EAM (force field) run on Cu3Al [Pmmn], -3% isotropic strain within the (001) plane (remark: doubtful: it relaxed to a cell whose proportions differ from the given one's by over 8%) finished: atomic volume = 11.5 Å^3/atom
MACE-MPA-0 (machine-learned potential) run on rhombohedral BaTiO3 [R3m], +3% biaxial strain in the (0001) plane finished: atomic volume = 14.2 Å^3/atom [observed: unstrained BaTiO3 (R3m): volume 12.85 Å³/atom (diffraction)]
PBE+D3(BJ) run on MoReS2Se2 [P-6m2], +2.4% biaxial strain in the (0001) plane finished: atomic volume = 18.4 Å^3/atom
GGA-PBEsol run on In3Cu5O4 [Cm] finished: atomic volume = 15.4 Å^3/atom